(100)-oriented InAl4PSb4 surface in #82, film thickness 4.8 Å / MGGAC / CBM depth below vacuum 5.25 eV
V4AuAsN2 in #187 / WC / calculated energy band gap 0.00 eV
CoFe in #187 / SevenNet-l3i5 (machine-learned potential) / average volume per atom 11.0 Å³/atom; vs lab value: CoFe (Pm-3m): volume = 11.66 Å³/atom (diffraction)
FeCo3 in I4/mmm / DFT (r2SCAN) / average DOS within approximately ±0.4 eV of the Fermi level 0.712 states/eV per atom / spin polarisation in the vicinity of the Fermi level -64.64 % / maximum atom-resolved spin moment 2.907 μ_B